Crystal	Symmetry	System	Method	Result	experimental value
Co$_{4}$AlGe$_{3}$	#146	-	PBEsol	net magnetic moment 0.12 μB/atom	-
Zr$_{3}$Tc$_{2}$Ag	#123	-	r²SCAN+rVV10	shear modulus 55 GPa; Young's modulus 146 GPa	-
NiBeP	Pnma	-	r2SCAN	shear modulus 66 GPa; Young's modulus 172 GPa	-
Sc6O5	C2/m	(021) surface	r2SCAN	surface energy 1.39 J/m2	-
Na$_{2}$ZnV$_{2}$O$_{7}$	#113	-	HSE06	calculated band gap 4.90 eV	-
LiNbO3-type ZnTiO$_{3}$ (10$\bar{1}$4) surface	#161	-	r2SCAN	surface energy 1.26 J/m2	-
GeAs$_{2}$Te$_{4}$	#166	tellurium vacancy	the study of a defect in DD-RSH-CAM (in r²SCAN+rVV10's lattice)	distance of the anion vacancy's deepest level from a band edge, by DD-RSH-CAM 0.04 eV; defect's donor level by DD-RSH-CAM, below the conduction-band bottom 0.04 eV	-
AlHf$_{6}$N$_{3}$	#11	-	r2SCAN	formation energy -1.22 eV/atom	-
Ba$_{3}$Rh$_{4}$Zn$_{4}$	#217	-	r2SCAN	formation energy -0.42 eV/atom	-
Y2Ta3Ge4	P21/c	-	r2SCAN	volume 18.6 Å³/atom	-
Ca$_{6}$GaN$_{5}$	#193	-	r2SCAN	calculated band gap 1.07 eV	-
margarosanite (Ca$_{2}$PbSi$_{3}$O$_{9}$)	-	-	r²SCAN+rVV10	net magnetic moment 0.00 μB/atom	-
Ca$_{3}$Mg$_{7}$Pt$_{4}$ (20$\bar{1}$) surface	#12	-	r2SCAN	surface energy 0.93 J/m2	-
Sc$_{6}$Ru$_{7}$Ga$_{16}$	#225	-	r²SCAN+rVV10	shear modulus 63 GPa; Young's modulus 164 GPa	-
Bi4Si3O12	I-43d	-	DD-r²SCANH with spin-orbit coupling	calculated band gap 5.82 eV	optical gap 4.35 eV (single crystal, transmission cut-off wavelength)
pyrochlore Sm$_{2}$Ti$_{2}$O$_{7}$	-	-	PBEsol	electronic permittivity 6.09; lowest optical vibration at Γ -40 cm⁻¹; highest vibration at Γ, with the longitudinal shift 746 cm⁻¹	-
NiGaAl	F-43m	-	the RPA on a set of vacancies (on r²SCAN's orbitals, as a correction to PBEsol)	mean energy of a set of vacancies with the RPA's correction 1.63 eV	-
BaSn$_{2}$P$_{2}$	#166	-	r²SCAN+rVV10	density 5.30 g/cm³; energy above competing phases 6 meV/atom; cohesive energy 3.86 eV/atom; states at Fermi level 0.01 per eV per atom	-
BaAu2Sb2	P21/m	(110) surface	r²SCAN+rVV10	work function 3.69 eV	-
Ti$_{3}$Re$_{2}$Cd (001) surface	#123	-	r2SCAN	surface energy 1.28 J/m2	-
GaRhF6	R-3	-	r²SCAN0	net magnetic moment 0.00 μB/atom	-
ZrTi2	P6/mmm	(30-31) surface	r²SCAN+rVV10	surface energy 2.27 J/m2	-
Mg2InSbN4	Pc	-	r2SCAN	density 5.07 g/cm³; energy above competing phases 8 meV/atom; cohesive energy 3.88 eV/atom	-
Sr3LaZnRuO8	Amm2	-	HSE06	calculated band gap 2.57 eV	-